According to r2SCAN meta-GGA, Ca2NiFeO6 [P21/c] has a site magnetic moment (max.) of 2.77 μB, a magnetisation μ0M of 0.46 T, an absolute spin polarisation at the Fermi level of 100 % and an energy advantage of parallel spin alignment over the best alternative arrangement of 18 meV per magnetic atom.
According to r2SCAN meta-GGA, tetragonal UCo4B4 [P4_2/nmc, tetragonal] has a site magnetic moment (max.) of 1.53 μB, a magnetisation μ0M of 0.00 T, an absolute spin polarisation at the Fermi level of 0.0 % and an energy advantage of parallel spin alignment over the best alternative arrangement of -10 meV per magnetic atom.
According to r²SCAN+U, Na4Ni5O10 [C2/m] (remark: the magnetic order is undecided) has a site magnetic moment (max.) of 1.65 μB, a magnetisation μ0M of 0.00 T and an energy advantage of parallel spin alignment over the best alternative arrangement of -1 meV per magnetic atom.
At the r²SCAN+U+rVV10 level, orthorhombic K2CuMnCl6 [Cmc2_1, orthorhombic] shows a site magnetic moment (max.) of 4.32 μB, a magnetisation μ0M of 0.20 T, an absolute spin polarisation at the Fermi level of 100 % and an energy advantage of parallel spin alignment over the best alternative arrangement of 13 meV per magnetic atom.
According to PBE+U, MnCrVO5 [C2/c] has a site magnetic moment (max.) of 4.22 μB, a magnetisation μ0M of 0.23 T and an energy advantage of parallel spin alignment over the best alternative arrangement of -34 meV per magnetic atom.
According to r2SCAN meta-GGA, monoclinic Cr3O5 [C2/c, monoclinic] has a site magnetic moment (max.) of 2.22 μB, a magnetisation μ0M of 1.19 T, an absolute spin polarisation at the Fermi level of 100 % and an energy advantage of parallel spin alignment over the best alternative arrangement of 51 meV per magnetic atom.
According to DFT (PBE), Fe2Co4AlSi [P4/mmm] has a site magnetic moment (max.) of 2.82 μB, a magnetisation μ0M of 1.37 T, an absolute spin polarisation at the Fermi level of 23 % and an energy advantage of parallel spin alignment over the best alternative arrangement of 91 meV per magnetic atom. Experiment gives Co2FeAl0.5Si0.5 (alloy, Heusler, Fm-3m) a saturation moment per atom of 1.38 μB (epitaxial film, SQUID magnetometry).
According to r²SCAN+U, orthorhombic RbKMnCl5 [Pmmm, orthorhombic] has a site magnetic moment (max.) of 3.77 μB, a magnetisation μ0M of 0.00 T and an energy advantage of parallel spin alignment over the best alternative arrangement of -58 meV per magnetic atom.
At the r²SCAN+rVV10 level, tetragonal Cs2RhCl4F2 [I4/mmm, tetragonal] (remark: the magnetic order is undecided) shows a site magnetic moment (max.) of 0.57 μB, a magnetisation μ0M of 0.05 T and an energy advantage of parallel spin alignment over the best alternative arrangement of 0.0 meV per magnetic atom.
According to DFT (PBE), orthorhombic MnPtSi [Pnma, orthorhombic] has a site magnetic moment (max.) of 3.08 μB, a magnetisation μ0M of 0.83 T, an absolute spin polarisation at the Fermi level of 16 % and an energy advantage of parallel spin alignment over the best alternative arrangement of 111 meV per magnetic atom. When it is measured, the saturation moment per atom is 0.9667 μB (powder, in a saturating field, 1.8 K, SQUID magnetometry).
At the r2SCAN meta-GGA level, tetragonal Hf2MnFe [P4/mmm, tetragonal] shows a site magnetic moment (max.) of 2.92 μB, a magnetisation μ0M of 0.24 T, an absolute spin polarisation at the Fermi level of 46 % and an energy advantage of parallel spin alignment over the best alternative arrangement of -6 meV per magnetic atom.
At the r²SCAN+U level, LiMnVO4 [I-4] shows a site magnetic moment (max.) of 4.02 μB, a magnetisation μ0M of 0.00 T and an energy advantage of parallel spin alignment over the best alternative arrangement of -11 meV per magnetic atom.
According to r2SCAN meta-GGA, monoclinic Ca2Fe3O8 [C2, monoclinic] has a site magnetic moment (max.) of 3.57 μB, a magnetisation μ0M of 0.00 T and an energy advantage of parallel spin alignment over the best alternative arrangement of -79 meV per magnetic atom.
At the r2SCAN meta-GGA level, monoclinic Pb2FeSbO6 [C2, monoclinic] shows a site magnetic moment (max.) of 3.48 μB, a magnetisation μ0M of 0.00 T, an absolute spin polarisation at the Fermi level of 0.0 % and an energy advantage of parallel spin alignment over the best alternative arrangement of -10 meV per magnetic atom.
According to r2SCAN meta-GGA, tetragonal CeRhAs [I4_1md, tetragonal] has a site magnetic moment (max.) of 0.80 μB, a magnetisation μ0M of 0.01 T, an absolute spin polarisation at the Fermi level of 39 % and an energy advantage of parallel spin alignment over the best alternative arrangement of -15 meV per magnetic atom.
According to r2SCAN meta-GGA, cubic Sc4Hf3Os9 [Pm-3m, cubic] has a site magnetic moment (max.) of 0.62 μB, a magnetisation μ0M of 0.00 T, an absolute spin polarisation at the Fermi level of 0.0 % and an energy advantage of parallel spin alignment over the best alternative arrangement of -27 meV per magnetic atom.
At the r2SCAN meta-GGA level, hexagonal EuNi5H3 [P6mm, hexagonal] shows a site magnetic moment (max.) of 6.55 μB, a magnetisation μ0M of 0.00 T and an absolute spin polarisation at the Fermi level of 0.0 %.
At the r2SCAN meta-GGA level, Y2CoRuO6 [P21/c] shows a site magnetic moment (max.) of 2.45 μB, a magnetisation μ0M of 0.00 T and an energy advantage of parallel spin alignment over the best alternative arrangement of -37 meV per magnetic atom. Experimentally, Y2CoRuO6 (P21/c) has an ordered moment of 1.71 μB (for Co).
At the r2SCAN meta-GGA level, tetragonal Fe3Ga2Ge3 [P-4n2, tetragonal] shows a site magnetic moment (max.) of 1.94 μB and a magnetisation μ0M of 0.00 T.
According to DFT (PBE), tetragonal Cs4CrS4 [P-42_1c, tetragonal] has a site magnetic moment (max.) of 1.71 μB, a magnetisation μ0M of 0.00 T and an energy advantage of parallel spin alignment over the best alternative arrangement of 0.0 meV per magnetic atom.
At the r²SCAN+rVV10 level, tetragonal Cs2TcBr5 [P4/mmm, tetragonal] shows a site magnetic moment (max.) of 2.79 μB, a magnetisation μ0M of 0.00 T and an energy advantage of parallel spin alignment over the best alternative arrangement of -97 meV per magnetic atom.
According to r²SCAN+U, cubic KMn2F6 [Fm-3m, cubic] has a site magnetic moment (max.) of 3.87 μB, a magnetisation μ0M of 0.81 T, an absolute spin polarisation at the Fermi level of 100 % and an energy advantage of parallel spin alignment over the best alternative arrangement of 18 meV per magnetic atom.
According to r²SCAN+rVV10, trigonal OsTcCl6 [P-31m, trigonal] has a site magnetic moment (max.) of 1.65 μB, a magnetisation μ0M of 0.00 T and an energy advantage of parallel spin alignment over the best alternative arrangement of -60 meV per magnetic atom.
At the r2SCAN meta-GGA level, rhombohedral Fe15Ni [R-3m, rhombohedral] shows a site magnetic moment (max.) of 2.81 μB, a magnetisation μ0M of 2.53 T, an absolute spin polarisation at the Fermi level of 62 % and an energy advantage of parallel spin alignment over the best alternative arrangement of 95 meV per magnetic atom.
At the r²SCAN+U level, NiO(OH) [P21/c] shows a site magnetic moment (max.) of 1.12 μB, a magnetisation μ0M of 0.39 T, an absolute spin polarisation at the Fermi level of 100 % and an energy advantage of parallel spin alignment over the best alternative arrangement of 43 meV per magnetic atom.
At the r²SCAN+rVV10 level, Li3Ti3Cl14 [P1] (remark: the magnetic order is undecided) shows a site magnetic moment (max.) of 0.68 μB, a magnetisation μ0M of 0.02 T and an energy advantage of parallel spin alignment over the best alternative arrangement of 0.0 meV per magnetic atom.
According to r2SCAN meta-GGA, triclinic Ca4Gd3I17 [P1, triclinic] (remark: the magnetic order is undecided) has a site magnetic moment (max.) of 7.01 μB, a magnetisation μ0M of 0.21 T and an energy advantage of parallel spin alignment over the best alternative arrangement of 0.0 meV per magnetic atom.
At the r2SCAN meta-GGA level, YCoC [P42/mmc] shows a site magnetic moment (max.) of 1.34 μB, a magnetisation μ0M of 0.00 T, an absolute spin polarisation at the Fermi level of 0.0 % and an energy advantage of parallel spin alignment over the best alternative arrangement of -70 meV per magnetic atom.
According to r²SCAN+rVV10, trigonal K2OsF6 [P-3m1, trigonal] has a site magnetic moment (max.) of 1.03 μB, a magnetisation μ0M of 0.00 T and an energy advantage of parallel spin alignment over the best alternative arrangement of -1 meV per magnetic atom.
According to r2SCAN meta-GGA, monoclinic CoOsS4 [P2_1/c, monoclinic] has a site magnetic moment (max.) of 1.18 μB, a magnetisation μ0M of 0.13 T, an absolute spin polarisation at the Fermi level of 97 % and an energy advantage of parallel spin alignment over the best alternative arrangement of 28 meV per magnetic atom.
According to r²SCAN+U, FeCrRh2O6 [R3] has a site magnetic moment (max.) of 3.88 μB, a magnetisation μ0M of 0.23 T and an energy advantage of parallel spin alignment over the best alternative arrangement of -15 meV per magnetic atom.
At the r2SCAN meta-GGA level, orthorhombic LiMgIrO4 [Imma, orthorhombic] shows a site magnetic moment (max.) of 0.82 μB, a magnetisation μ0M of 0.00 T and an energy advantage of parallel spin alignment over the best alternative arrangement of -22 meV per magnetic atom.